Computed values

crystal; symmetry; case; experiment; theory; volume [Å³ per atom]
monoclinic TaW2CuAl7; Cm; -; -; PBEsol; 14.9
trigonal ordered Si0.25Ge0.75; P3m1; -; -; revPBE+D3(BJ); 22.1
orthorhombic Hf2SiGeTe8; Pmmm; -; -; r²SCAN; 31.4
Ba2ZrTiO6; Fm-3m; -0.8% biaxial strain in the (110) plane; -; rigid-ion Morse (force field); 13.6
orthorhombic Ta2WCN2; Amm2; under uniaxial strain of -3% in the [010] direction; -; r²SCAN+rVV10; 11.2
orthorhombic FeNiB2; Amm2; (001)-plane biaxial strain: -2.4%; -; MACE-MPA-0 (machine-learned potential); 7.6
orthorhombic InGaSeTe; Fmmm; -; -; LDA; 26.1
Cu2SnS3; Cc; +1% biaxial strain in the (001) plane; unstrained Cu2SnS3 (Cc): volume 20.06 Å³/atom (293 K, diffraction); LDA; 19.2
monoclinic Fe6Co; C2/m; (001)-plane biaxial strain: +1.6%; -; PBE; 11.8
famatinite Ga0.75Al0.25As; -; (100)-plane biaxial strain: +1%; -; PBEsol; 23.3
tetragonal Co2Cu; P4/mmm; -; -; TPSS; 13.2
trigonal TiW3Al2C2; P3m1; -; -; PBEsol; 13.1
trigonal GeSi3C3Sn; P3m1; -; -; PBE; 14.3
tetragonal YCo2Ge2; I4/mmm; -; -; SevenNet-0 (machine-learned potential); 15.9
rhombohedral Co3Zn2; R-3m; magnetic moments reversed on every other (11-20) plane; -; PBE; 11.7
orthorhombic ZrNbSi2; Pmmm; -; -; MACE-MPA-0 (machine-learned potential); 16.9